Sc2PdZn5 in Cmcm by r²SCAN -> heat of formation -0.40 eV atom⁻¹
K2CoS2 in Ibam by r²SCAN+rVV10 -> heat of formation -1.06 eV atom⁻¹
LaCo2Cu in R-3m by r²SCAN -> heat of formation 0.03 eV atom⁻¹
kröhnkite (Na2Cu(SO4)2·2H2O) by r²SCAN -> heat of formation -1.47 eV atom⁻¹
Ag2Au3In2 in C2/m by r²SCAN -> heat of formation -0.11 eV atom⁻¹
SrScIn2 in P4/mmm by r²SCAN -> heat of formation -0.36 eV atom⁻¹
Hf4MnCu in P4/mmm by r²SCAN -> heat of formation -0.07 eV atom⁻¹
Gd3CoNi in C2/m by r²SCAN -> heat of formation -0.14 eV atom⁻¹
KBa2P in R3m by r²SCAN+rVV10 -> heat of formation -0.76 eV atom⁻¹
La3Zn2Ga4 in C2/m by r²SCAN -> heat of formation -0.66 eV atom⁻¹
Sr2Ag4Ga3Ge in P-4m2 by r²SCAN -> heat of formation -0.29 eV atom⁻¹
YAsOSe2 in P4/nmm by r²SCAN+rVV10 -> heat of formation -1.76 eV atom⁻¹
Pd2Pt5Sn in Pbam by r²SCAN -> heat of formation -0.23 eV atom⁻¹
Ba2YTe3 in C2/m by r²SCAN+rVV10 -> heat of formation -1.89 eV atom⁻¹
BaW3O9 in Pmma by r²SCAN+U -> heat of formation -2.44 eV atom⁻¹
YMo2SiC in Cmcm by r²SCAN -> heat of formation -0.49 eV atom⁻¹
Rb4Cd3SnBr12 in Im-3m by r²SCAN+rVV10 -> heat of formation -1.38 eV atom⁻¹
CuMgScS3 in P21/m by r²SCAN -> heat of formation -1.45 eV atom⁻¹
D023 hafnium trialuminide by r²SCAN -> heat of formation -0.44 eV atom⁻¹; vs expt.: formation enthalpy -148 kJ/mol (powder, 300 K, high-temperature direct drop calorimetry)
Mg2Al2Po5 in P-3m1 by r²SCAN+rVV10 -> heat of formation -0.45 eV atom⁻¹
KTl2UI6 in R3 by r²SCAN+U -> heat of formation -1.16 eV atom⁻¹
LiFeSe4O10 in Pnc2 by r²SCAN+U -> heat of formation -1.16 eV atom⁻¹
VMo3Rh6 in P21/m by r²SCAN -> heat of formation -0.27 eV atom⁻¹
Sc2Ni2Ga in Cmmm by r²SCAN -> heat of formation -0.56 eV atom⁻¹